CrVO4-type TiPO4 (Cmcm): calculated and measured properties

Highest zone-center phonon (calculated without LO-TO splitting)
- expt.: 1138 cm⁻¹ (single crystal, 295 K, Raman scattering)
- calculated, r²SCAN+U: 1136 cm⁻¹

Volume
- expt.: 11.09 Å³/atom (diffraction)
- calculated, r²SCAN+rVV10: 10.97 Å³/atom
- calculated, r²SCAN+U: 11.28 Å³/atom
- calculated, DFT-HSE06: 11.28 Å³/atom
- calculated, DFT-r2SCAN: 11.14 Å³/atom

Bulk modulus
- expt.: 72 GPa (single crystal, room-temperature X-ray diffraction under pressure)
- calculated, DFT-r2SCAN: 105 GPa
- calculated, r²SCAN+U: 106 GPa
- calculated, r²SCAN+rVV10: 109 GPa